With r2SCAN, we obtain for Al4Ti2Hf (I4/mmm) a volume of 16.9 Å³ per atom.

With PBEsol, we obtain for Pd5Ru (P-62m) (remark: doubtful: two programs disagree under PBEsol) a volume of 14.4 Å³ per atom.

With BEEF-vdW, we obtain for Lu2NS (R3m) a volume of 16.8 Å³ per atom.

Calculations on NiInSe2 (P-6m2) with LDA yield a volume of 20.5 Å³ per atom.

Calculations on PdNb5 (Cmmm) (+2% biaxial strain in the (010) plane) with optPBE-vdW yield a volume of 18.0 Å³ per atom.

With r2SCAN, we obtain for Si3Ge5 (R3m) a volume of 21.7 Å³ per atom.

Calculations on ordered Zn0.5Hg0.5S (P3m1) with PBEsol+U+D4 yield a volume of 21.8 Å³ per atom.

Calculations on Hg2ZnTe3 (I-4m2) with PBEsol yield a volume of 32.2 Å³ per atom.

With TM, we obtain for InTiY2N (P4/mmm) a volume of 19.7 Å³ per atom.

With PET-MAD-S 1.6 (machine-learned potential), we obtain for Si4C3Ge (Pmm2) (+2% biaxial strain in the (001) plane) a volume of 12.7 Å³ per atom.

Calculations on MoW2Ta (Imm2) with EAM (force field) yield a volume of 16.3 Å³ per atom.

Calculations on stannite-type copper cadmium tin selenide with SevenNet-l3i5 (machine-learned potential) yield a volume of 25.4 Å³ per atom. As measured, it has a volume of 24.26 Å³/atom (diffraction).